Computed values

crystal; symmetry; system; measured; method; remark; result
CaCdF4; R-3m, No. 166; +2.25% (10-10) biaxial strain, out-of-plane dimension fixed; -; HSE06@PBE; -; calculated bandgap 6.04 eV
CoNiB; Ima2, No. 46; -; -; PBE; -; "N(E) within ~0.2 eV of EF 1.018 states/eV per atom; spin polarization near the Fermi level -35.92 %; largest atomic spin magnetic moment 0.434 μB"
Cd2SbI; R-3m, No. 166; -; -; PBE; -; volume per atom 31.0 Å³/atom
Mg; Im-3m, No. 229; -; Mg (P63/mmc): volume = 23.79 Å³/atom (diffraction); PBE+D3; -; volume per atom 23.0 Å³/atom
WMo3S2Se6; Cm, No. 8; -; -; HSE06+D3(BJ)-ATM; -; calculated bandgap 1.33 eV
Au2CuSn3; Cm, No. 8; under biaxial strain of -3% in the (010) plane; -; r2SCAN; -; calculated bandgap 0.00 eV
Tb3Fe3Zn; Cmcm, No. 63; -; -; PBE; -; heat of formation -0.06 eV per atom
Sn2GeC; P-4m2, No. 115; -; -; vdW-DF2; without LO-TO splitting; highest phonon wavenumber at q = 0 (without LO–TO splitting) 407 1/cm
AlInAs2; P-3m1, No. 164; external pressure of 2 GPa; -; rVV10; -; N(E) within ~0.2 eV of EF 0.455 states/eV per atom
CoPtAl2; P4/mmm, No. 123; under biaxial strain of -1% in the (001) plane; -; RPBE; -; "N(E) within ~0.2 eV of EF 0.336 states/eV per atom; ⟨vF⟩ 6.556 10⁵ m/s; spin polarization near the Fermi level 18.84 %; largest atomic spin magnetic moment 0.788 μB"
Ga2Al4SbAs5; P3m1, No. 156; -; -; PET-OMat-S (machine-learned potential); -; "elastic modulus C44 30.35 GPa; Voigt-Reuss-Hill Poisson ratio ν_VRH 0.255; estimated Vickers hardness (empirical correlation) 5.339 GPa; longitudinal wave velocity of the polycrystalline aggregate 5.082 km/s; polycrystalline shear wave velocity 2.913 km/s; Debye temperature ΘD from the average sound velocity 330.8 K"
Ti4GeSi; P-6m2, No. 187; -; -; PBEsol; doubtful: it includes the strain energy of another functional's geometry; heat of formation -0.67 eV per atom
α-MnTe; P63/mmc; -; -; PBEsol; doubtful; N(E) within ~0.2 eV of EF 0.164 states/eV per atom
Ta2Si3C4Ge; P3m1, No. 156; -; -; rev-vdW-DF2; -; volume per atom 12.9 Å³/atom
Li3Zr2Ir3B; R3m; -; -; PET-OMAD-S (machine-learned potential); -; B0 143 GPa
InBP2; P3m1, No. 156; -; -; PET-OMAD-S (machine-learned potential); -; elastic modulus C44 44.46 GPa
orthorhombic CsPbBr3; -; under biaxial strain of +2.4% in the (001) plane; -; PBEsol; -; "strain energy 3.237 meV atom⁻¹; avg. in-plane stress (+ = tension) 0.573 GPa"
austenitic Ni2MnGa; -; +4.5% (111) biaxial strain, out-of-plane dimension fixed; unstrained Ni2MnGa (Fm-3m): ordered moment = 3.05 μB (for Mn, 220 K, powder neutron diffraction); PBEsol; -; "N(E) within ~0.2 eV of EF 0.717 states/eV per atom; ⟨vF⟩ 4.169 10⁵ m/s; spin polarization near the Fermi level -33.57 %; largest atomic spin magnetic moment 3.353 μB; strain energy 57.17 meV atom⁻¹; avg. in-plane stress (+ = tension) 15.51 GPa"
SrGeO3; R32, No. 155; external pressure of 10 GPa; SrGeO3 (triclinic, P-1) at ambient pressure: density = 4.47 g/cm³ (direct density measurement); PBE; -; "unit cell dimension a 5.640 Å; cell length c 13.36 Å; mass per unit volume 5.636 g/cm^3; average distance from each atom to its closest neighbor 2.013 Å; shortest O–X distance (X in the first shell) 1.931 Å; largest O–ligand distance in the first coordination shell 1.982 Å"
Cd3SSe2; I-4m2; -; -; PBEsol; -; calculated bandgap 0.61 eV
Fe2PdNi; P3m1; at 5 GPa; -; PBEsol; doubtful: a reported test of magnetic order or of stability may not show what is said of it; largest atomic spin magnetic moment 2.651 μB
MoSSe; -; freestanding sheet; -; HSE06@PBE; doubtful; conduction band minimum below the vacuum level 3.27 eV
In4B2As3Sb3; C2, No. 5; -; -; r2SCAN; doubtful: the gap is so narrow that the bands may be inverted; electron effective mass 0.04 m₀
KCuMoN2; P-4m2, No. 115; uniaxially strained by -0.5% along [100]; -; vdW-DF2; -; "N(E) within ~0.2 eV of EF 0.653 states/eV per atom; strain energy 0.113 meV atom⁻¹; uniaxial stress (tension positive) -0.546 GPa"